Simulation summary

At the r2SCAN+D3(BJ) level, a nitrogen substitutional on oxygen (N_O) (3-fold site) in ScHO2 [Cmc21] (6.25% N) (remark: doubtful: the cells may differ in a second way, such as a distortion that only some of them made, so their differences needn't come from the stated change) shows a calculated largest energy gap near the Fermi level of 3.762 eV and a calculated occupied-unoccupied gap of 1.071 eV.
At the HSE06@PBE level, a neutral vacant fluorine site (Va_F) in cubic barium difluoride (24-atom cell) shows a calculated largest energy gap near the Fermi level of 6.660 eV, a calculated occupied-unoccupied gap of 0.974 eV and a highest spin magnetic moment among all atomic sites of 0.024 Bohr magnetons. When undoped BaF2 (Fm-3m) is measured, the band gap is 10.6 eV (probably a direct gap, at 298 K, by two-photon absorption).